[WC] triclinic ordered Al2STe0.5Se1.5 (P1, No. 1) (remark: doubtful: it includes the strain energy of another functional's geometry): mixing energy relative to Al2SSe2 and Al2STe2 in the Imm2 structure = 9.330 meV per atom
[DFT (PBEsol)] CaWO4 (I41/a), at 6 GPa: mean atomic volume = 12.0 A^3/atom; vs experiment: CaWO4 (I41/a) at ambient pressure: volume 13.03 Å³/atom (diffraction)